Calculated properties

| formula | symmetry | system | theory | remark | result | expt. |
|---|---|---|---|---|---|---|
| Bi3 S2 Sb1 Se4 | Cm | - | optB88-vdW | doubtful: the gap is so narrow that the bands may be inverted | mean electron mass 0.13 m_e | - |
| zinc-blende ZnTe | - | (1 1 0)-oriented surface, thickness t = 4.4 Å | hybrid DFT (HSE06) | - | calculated band gap 3.2 eV | bulk ZnTe (zinc blende, F-43m): band gap 2.25 eV |
| Au1 Pd1 | - | (110)-cut slab, approximately 10 Å thick, {100} in cubic notation, with copper replacing the outermost gold | DFT-PBE | - | density of states within about 0.2 eV of the Fermi level 0.794 states/eV per atom | - |
| Co5 Pd1 | Cm | neutral cobalt-site vacancy (V_Co) (site 4 of 5), 36-site supercell | DFT (r2SCAN) | - | density of states within about 0.4 eV of the Fermi level 0.836 states/eV per atom; spin polarisation near the Fermi level -68.21 %; net spin moment of the cell 54 μB; largest spin moment on one atom 2.001 μB | - |
| S4 Sn1 V1 | C2/m | - | rVV10 | - | density of states within about 0.2 eV of the Fermi level 0.471 states/eV per atom; spin polarisation near the Fermi level 58.80 %; largest spin moment on one atom 0.706 μB | - |
| Ge1 Ir1 | Pnma | (0 0 1)-oriented surface, thickness t = 6.3 Å | DFT-PBEsol | - | work function 4.8 eV | - |
| Hf3ZrSe7Te | Cm | sheet, 1 layer | PBE+D3(BJ) | - | cleavage energy 0.4 J/m2 | - |
| Al2 Ga3 N6 Sc1 | P3m1 | - | DFT-PBE | - | elastic constant C13 92.63 GPa; elastic constant C33 322.6 GPa; elastic constant C44 64.98 GPa; Poisson's ratio (Hill average) 0.283 | - |
| C1 N3 Zr4 | C2/m | - | DFT (r2SCAN) | - | lattice constant a 5.661 Å; lattice constant b 3.270 Å; lattice constant c 10.83 Å; density 7.051 g/cm³; mean distance to the nearest neighbour 2.299 Å; mean distance from Zr to its 6 nearest neighbours 2.311 Å | - |
| Al1 In1 S1 Se1 | Pm | - | r2SCAN+D4 | doubtful: it includes the strain energy of another functional's geometry | energy of formation -0.8 eV/atom | - |
| ordered Ga0.5Al0.5Sb | P3m1 | - | DFT-PBE | doubtful: it includes the strain energy of another functional's geometry | energy of formation -0.2 eV/atom | - |
| Al3 As4 Ga2 Sb1 | R3m | (11-20)-oriented surface, thickness t = 6.1 Å | DFT-PBEsol | - | mean distance to the nearest neighbour 2.467 Å; distance between the film's outermost nuclei 4.938 Å; shortest distance between two atoms 2.429 Å | - |
| Br3 Cl3 Rb2 Te1 | Fmm2 | - | DFT (r2SCAN) | - | mean electronic relative permittivity 3.458; long-wavelength refractive index (mean over directions) 1.859 | - |
| ordered Hf0.5Zr0.5N | P-6m2 | (11-20)-oriented surface, thickness t = 7.9 Å | DFT-PBEsol | - | work function 3.9 eV | - |
| Te2 V1 Zr6 | P-62m | - | r2SCAN+rVV10 | doubtful: it includes the strain energy of another functional's geometry | energy of formation -0.5 eV/atom | - |
| Ga2S2Se | Cc | (010) surface, 9.8 Å film | DFT-PBEsol | - | ionization energy 6.0 eV | - |
| ordered In0.5Al0.5N | Pmn21 | (0 1 0)-oriented surface, thickness t = 17.7 Å | RPBE+D3 | - | work function 4.8 eV | - |
| O4 Ti1 W1 | I-4m2 | (1 0 0)-oriented surface, thickness t = 3.9 Å | DFT (LDA) | - | density of states within about 0.2 eV of the Fermi level 0.507 states/eV per atom | - |
| Cu3Au-type Cu3Pt | - | gallium dopant on a copper site (Ga_Cu), 1 in every 24 substituted | DFT (r2SCAN) | doubtful: it includes the strain energy of another functional's geometry | substitution energy -1.2 eV | - |
| InGaSe2 | R3m | sheet, 2 layers | r2SCAN+D3(BJ) | doubtful | electron affinity 4.1 eV | - |
| zinc-blende aluminium phosphide | F-43m | cadmium dopant on an aluminum site (Cd_Al), 1 in every 16 substituted | DFT-PBEsol | doubtful | substitution energy 2.0 eV | - |
| Al4 Ta1 Ti1 | Amm2 | germanium dopant on an aluminum site (Ge_Al) (site 3 of 4), 1 in every 24 substituted | DFT (r2SCAN) | - | density of states within about 0.4 eV of the Fermi level 0.419 states/eV per atom | - |
| Mo1 Nb1 S4 | Pmma | - | PBE+D3(BJ) | - | energy of formation -1.1 eV/atom | - |
| wurtzite zinc(II) sulfide | - | (10-10)-oriented surface, thickness t = 9.8 Å | PBE+D3 | doubtful: it includes the strain energy of another functional's geometry | surface energy 0.6 J/m2 | - |
| NbP (niobium monophosphide) | I41md | (1 1 0)-oriented surface, thickness t = 3.5 Å | DFT-PBE | - | surface energy 2.1 J/m2 | - |
| Pt1 Si2 Zr1 | Pmn21 | iridium dopant on a platinum site (Ir_Pt), 1 in every 8 substituted | DFT-PBEsol | - | density of states within about 0.4 eV of the Fermi level 0.342 states/eV per atom | - |
| BaH2 | Pnma | - | DFT (r2SCAN) | - | energy of formation -0.6 eV/atom | formation enthalpy -178.7 kJ/mol (298 K, standard enthalpy quoted from the National Bureau of Standards tables) |
| Ag1 Cl6 Cs1 Rb1 Sb1 | F-43m | - | DFT (LDA) | - | transverse speed of sound in a polycrystal 1.810 km/s; elastic Debye temperature 199.1 K | - |
| GaAl3As3Bi | R3m | (11-20) surface, 10.3 Å film | DFT-PBEsol | - | electron affinity 4.4 eV | - |
| Ga3AlP3As | P3m1 | neutral Al-on-P antisite (next to 1 Al and 3 Ga), 32-atom cell, from the pure elements | DFT (LDA) | doubtful: it includes the strain energy of another functional's geometry | defect formation energy 2.7 eV | - |
| zircon-type BNbO4 | - | - | SCAN | doubtful: it includes the strain energy of another functional's geometry | energy of formation -2.9 eV/atom | - |
| B1 magnesium sulphide | - | (0 0 1)-oriented surface, thickness t = 5.2 Å | DFT-PBEsol | - | calculated smallest direct gap 3.348 eV | - |